First-principles data

Crystal, Symmetry, Case, observed, Method, Result
fluorite CaF2, -, -, -, mBJ, hole effective mass m_h* harmonically averaged over directions 2.333 m0
Nb5Te4, I4/m, +3% [001] uniaxial strain, unstrained Nb5Te4 (I4/m): volume 21.63 Å³/atom (diffraction), DFT (r2SCAN), V/N 22 Å³ per atom